Computed values

When monoclinic ScVO₄ (space group #13) is calculated with PBEsol, the transverse acoustic velocity v_T in polycrystalline form is 3.714 km/s and the Θ_D (elastic) is 574.5 K.
When trigonal NbW₂Mo₂C₅ (space group #156) is calculated with PBEsol, the calculated VBM–CBM gap is 0.00 eV.
When orthorhombic ordered ZnS₀.₄Se₀.₆ (space group #44) (under uniaxial strain of +2.4% in the [010] direction, other dimensions fixed) is calculated with MACE-MPA-0 (machine-learned potential), the strain energy is 4.141 meV atom⁻¹ and the uniaxial tensile stress (negative in compression) is 2.424 GPa.
We ran r2SCAN on Y2Si2O7 (space group Fd-3m) and found that its conduction-band effective mass is 1.32 m_e.
We ran PBEsol on monoclinic YBiO₄ (space group #13) and found that its calculated minimum direct band gap is 0.775 eV.
When hexagonal YSeF (space group #186) is calculated with PBEsol, the E_f is -2.80 eV per atom.
We ran SOGGA on B20 RuGe (space group #198) and found that its V/N is 13.9 Å³ per atom.
When tetragonal Zr₂Si₂SeS (space group #99) is calculated with PET-OMAD-S (machine-learned potential), the transverse acoustic velocity v_T in polycrystalline form is 3.671 km/s and the Θ_D (elastic) is 468.6 K.
When hexagonal Ni₂CuSn (space group #194) is calculated with PBEsol, the c33 is 272.9 GPa, the c44 is 15.80 GPa, the polycrystalline Poisson's ratio ν (Hill average) is 0.392, the longitudinal wave velocity of the polycrystalline aggregate is 4.682 km/s, the transverse acoustic velocity v_T in polycrystalline form is 1.973 km/s and the Θ_D (elastic) is 277.9 K.
When rhombohedral Bi₂Se₃ ([0001] axis strained uniaxially by -1.5%) is calculated with rVV10, the wavenumber of the lowest-lying optical phonon at the Brillouin zone centre (negative if imaginary) is 40.57 cm-1.
When orthorhombic Ba₄CuAg₇ (space group #42) is calculated with PBEsol, the longitudinal wave velocity of the polycrystalline aggregate is 3.046 km/s, the transverse acoustic velocity v_T in polycrystalline form is 1.599 km/s and the Θ_D (elastic) is 175.9 K.
We ran HSE06 on trigonal RbIrS₂ (space group #164) (constrained to the KIrS₂ lattice) and found that its calculated minimum direct band gap is 2.617 eV.
We ran MACE-MPA-0 (machine-learned potential) on Au2InSn3 (space group P-4m2) and found that its wavenumber of the lowest-lying optical phonon at the Brillouin zone centre (negative if imaginary) is 40.13 cm-1.
When rhombohedral LuBiO₃ (space group #161) is calculated with PBEsol, the V/N is 14.9 Å³ per atom.
We ran rVV10 on monoclinic ordered Si₀.₂₅Ge₀.₇₅S (space group #8) and found that its E_f is -0.36 eV per atom.
We ran SevenNet-0 (machine-learned potential) on rhombohedral BaHfSb₂ (space group #166) and found that its E_f is -0.75 eV per atom.
We ran revTPSS on MgGeO₃ ilmenite (remark: doubtful: it includes the strain energy of another functional's geometry) and found that its E_f is -2.23 eV per atom. Experimentally, MgGeO3 (phase not stated) has a formation enthalpy of -1208.3 kJ/mol (298 K).
When hexagonal ordered Sn₀.₅Ge₀.₂₅Si₀.₂₅ (space group #187) is calculated with HSE12s, the wavenumber of the lowest-lying optical phonon at the Brillouin zone centre (negative if imaginary) is 40.58 cm-1.
We ran PBEsol on tetragonal BaPt₂In₂ (space group #139) and found that its basal-plane resistivity due to electron-phonon scattering at 300 K is 16.27 μΩ·cm, its phonon-limited resistivity along the c axis at 300 K is 24.08 μΩ·cm, its electron-phonon mass enhancement parameter λ is 0.449 and its 300 K electron mean free path is 7.241 nm.
We ran LDA on orthorhombic SrNiRuSiGe (space group #20) (remark: doubtful: it includes the strain energy of another functional's geometry) and found that its E_f is -0.60 eV per atom.
We ran GLLB-SC on orthorhombic Be₂Cd₂STe₃ (space group #25) (constrained to the Be₂Hg₂STe₃ lattice) and found that its calculated VBM–CBM gap is 1.97 eV.
We ran SevenNet-0 (machine-learned potential) on ScZn2 (space group P6/mmm) and found that its bulk modulus B is 84 GPa.
When GaP is calculated with GFN1-xTB (tight binding), the V/N is 22.5 Å³ per atom. Experimentally, GaP (F-43m) has a volume of 20.24 Å³/atom (diffraction).
When orthorhombic NbRu₅ (space group #65) (constrained to the NbNi₅ lattice) is calculated with r2SCAN, the density of states N(E) averaged over approximately E_F ± 0.2 eV is 0.764 states/eV per atom.
When cubic GaSe (space group #225) is calculated with LDA, the density of states N(E) averaged over approximately E_F ± 0.2 eV is 0.384 states/eV per atom and the average v_F is 10.57 10⁵ m/s.
We ran mBJ on monoclinic K₂SnHfTeSe₃ (space group #6) (remark: doubtful) and found that its conduction-band effective mass is 0.61 m_e.
We ran HSE06 on TaNbPt2Pd8 (space group C2/m) and found that its V/N is 15.2 Å³ per atom.
We ran r2SCAN on AgAl7 (space group Fm-3m) and found that its electron-phonon mass enhancement parameter λ is 0.403 and its 300 K electron mean free path is 14.07 nm.
We ran revM11 on YSc2AlN4 (space group R-3m) (at 9 GPa) and found that its calculated minimum direct band gap is 8.187 eV.
When rhombohedral CaBi₂ZrO₆ (space group #146) (at 4.5 GPa) is calculated with PBEsol, the V/N is 14.1 Å³ per atom.
When tetragonal V₄CrFe (space group #123) ((001) biaxial strain, ε = +2%) is calculated with r2SCAN (remark: without LO-TO splitting), the highest-frequency Γ mode without LO–TO splitting is 339 cm-1.
We ran mBEEF on stannite-type Cu₂ZnGeSe₄ and found that its V/N is 22.0 Å³ per atom. Experiment gives Cu2ZnGeSe4 (I-42m) a volume of 21.73 Å³/atom (diffraction).